{"compound": "WRuIr2O8", "space_group": "Pmmm", "system": "-3% biaxial strain in the (001) plane", "method": "DFT (PBE)", "cell length a [Å]": 3.032, "length of lattice vector b [Å]": 6.288, "lattice parameter c [Å]": 6.672, "density [g/cm³]": 10.41, "mean nearest-neighbor separation [Å]": 1.942, "shortest Ru nearest-neighbour distance [Å]": 1.898}
{"compound": "Ni6Ge2P", "space_group": "P-62m", "system": "+2% biaxial strain in the (0001) plane, other dimensions held", "method": "SevenNet-l3i5 (machine-learned potential)", "strain energy [meV per atom]": 10.47, "average in-plane stress (tensile positive) [GPa]": 6.791}
{"compound": "cubic FeBaO3", "space_group": "Pm-3m", "system": "FM", "experiment": "FeBaO3 (R3m): volume = 13.08 Å³/atom (293 K, diffraction)", "method": "DFT (PBEsol)", "cell volume per atom [A^3/atom]": 11.7}
{"compound": "tetragonal AgLiClBr", "space_group": "P4/mmm", "system": "biaxially strained by +2.4% in the (100) plane", "method": "DFT (PBE)", "strain energy [meV per atom]": 3.409, "average in-plane stress (tensile positive) [GPa]": 1.159}
{"compound": "monoclinic ordered SnS0.75Se1.25", "space_group": "Cm", "method": "rev-vdW-DF2", "shortest S nearest-neighbour distance [Å]": 2.618, "longest S bond length in the first coordination shell [Å]": 2.638}
{"compound": "Mg2ZnO3", "space_group": "P-3m1", "system": "+2% uniaxial strain along [0001]", "method": "DFT (PBE)", "cell volume per atom [A^3/atom]": 9.9}
{"compound": "tetragonal CuMnVTi", "space_group": "P4mm", "method": "DFT (PBEsol)", "theoretical energy gap [eV]": 0.00}
{"compound": "Ge4C", "space_group": "I-4m2", "method": "GFN1-xTB (tight binding)", "bulk modulus B0 [GPa]": 91}
{"compound": "trigonal VHfS4", "space_group": "P-3m1", "system": "biaxially strained by +1% in the (0001) plane", "method": "DFT (PBE)", "total magnetic moment per atom [μB/atom]": 0.17}
{"compound": "rhombohedral Hf2CN", "space_group": "R-3m", "system": "biaxially strained by +0.5% in the (0001) plane", "method": "MACE-MPA-0 (machine-learned potential)", "strain energy [meV per atom]": 1.067, "average in-plane stress (tensile positive) [GPa]": 2.807}
{"compound": "rhombohedral ordered Hf0.5Zr0.5C", "space_group": "R-3m", "system": "biaxially strained by +2% in the (0001) plane", "method": "DFT (PBEsol)", "remark": "without LO-TO splitting", "highest Γ-point phonon frequency [cm^-1]": 660}
{"compound": "monoclinic ordered Mg0.5Zn0.5O", "space_group": "Cm", "method": "MACE-MPA-0+D3(BJ) (machine-learned potential)", "formation energy per atom [eV per atom]": -2.21}
{"compound": "trigonal AlGa5As6", "space_group": "P3m1", "method": "GFN1-xTB (tight binding)", "cell volume per atom [A^3/atom]": 23.7}
{"compound": "Ba2ZrHfO6", "space_group": "P4/mmm", "method": "WC", "theoretical direct band gap [eV]": 3.234}
{"compound": "CrN", "space_group": "P-6m2", "experiment": "CrN (Fm-3m): volume = 8.92 Å³/atom (diffraction)", "method": "DFT (PBE)", "cell volume per atom [A^3/atom]": 8.1}
{"compound": "trigonal ordered Mg0.25Zn0.75O", "space_group": "P3m1", "system": "under uniaxial strain of -1% in the [0001] direction", "method": "DFT (PBEsol)", "avg. transverse strain εT [%]": 0.321}
{"compound": "monoclinic Rh4Gd4Si3", "space_group": "C2/c", "method": "PBE+U", "total magnetic moment per atom [μB/atom]": 2.61}
{"compound": "monoclinic FeMo3N4", "space_group": "P2/m", "system": "under uniaxial strain of -3% in the [010] direction", "method": "DFT (PBE)", "theoretical energy gap [eV]": 0.00}
{"compound": "cubic ZrPbO3", "experiment": "density = 7.9826 g/cm³ (cubic perovskite, 520 K, X-ray density from lattice constant), a = 4.161 Å (cubic perovskite, 520 K)", "method": "r2SCAN meta-GGA", "density [g/cm³]": 7.982, "mean nearest-neighbor separation [Å]": 2.253, "cell length a [Å]": 4.161, "average Pb-site bond length (12 nearest neighbors) [Å]": 2.943}
{"compound": "orthorhombic BiAs3Se2Te4", "space_group": "Imm2", "method": "revPBE", "theoretical energy gap [eV]": 0.00}
{"compound": "HfZr2VN4", "space_group": "Pmm2", "system": "-1.2% uniaxial strain along [010]", "method": "DFT (PBE)", "total magnetic moment per atom [μB/atom]": 0.18}
{"compound": "tetragonal CoPtPdMn", "space_group": "P4mm", "method": "MACE-MPA-0 (machine-learned potential)", "remark": "doubtful: it relaxed to a cell whose proportions differ from the given one's by over 8%", "modulus of rigidity (Hill average) [GPa]": 60.20, "VRH Young's modulus [GPa]": 159.7, "C11 [GPa]": 262.0, "C12 [GPa]": 74.64, "C13 [GPa]": 135.9, "C33 [GPa]": 171.0}
{"compound": "Fe3PdNi2", "space_group": "C2/m", "system": "-2% biaxial strain in the (001) plane", "method": "WC", "total magnetic moment per atom [μB/atom]": 1.59}
{"compound": "trigonal InB5P2Sb4", "space_group": "P3m1", "method": "MACE-MPA-0 (machine-learned potential)", "formation energy per atom [eV per atom]": 0.27}
{"compound": "trigonal Li13Ge5", "space_group": "P-3m1", "method": "r²SCAN+SOC", "remark": "doubtful: it includes the strain energy of another functional's geometry", "formation energy per atom [eV per atom]": -0.39}
{"compound": "cubic BP", "space_group": "Fm-3m", "experiment": "BP (F-43m): volume = 11.77 Å³/atom (diffraction)", "method": "DFT (PBE)", "cell volume per atom [A^3/atom]": 10.1}
{"compound": "tetragonal SiO2", "space_group": "I4_1/amd", "system": "under uniaxial strain of -2.4% in the [100] direction", "method": "DFT (PBE)", "strain energy [meV per atom]": 6.814, "σ (uniaxial, tension positive) [GPa]": -10.13}
{"compound": "monoclinic Sn2Mg2SiO8", "space_group": "C2/m", "method": "MACE-MPA-0 (machine-learned potential)", "remark": "without LO-TO splitting", "highest Γ-point phonon frequency [cm^-1]": 796}
{"compound": "monoclinic Ga5InP3As3", "space_group": "Cm", "system": "biaxially strained by -1.5% in the (001) plane", "method": "GFN1-xTB (tight binding)", "strain energy [meV per atom]": 3.898, "average in-plane stress (tensile positive) [GPa]": -1.813}
{"compound": "Li3TaNb2O9", "space_group": "Cm", "method": "rSCAN", "theoretical direct band gap [eV]": 3.684}
{"compound": "Nb2AlC MAX phase", "space_group": "P63/mmc", "experiment": "band gap = 0 eV (MAX phase, a metal, no gap)", "method": "BLYP", "theoretical energy gap [eV]": 0.00}
{"compound": "trigonal Ge2Sn5C5", "space_group": "P3m1", "system": "at 1 GPa", "method": "optB88-vdW", "cell volume per atom [A^3/atom]": 18.4}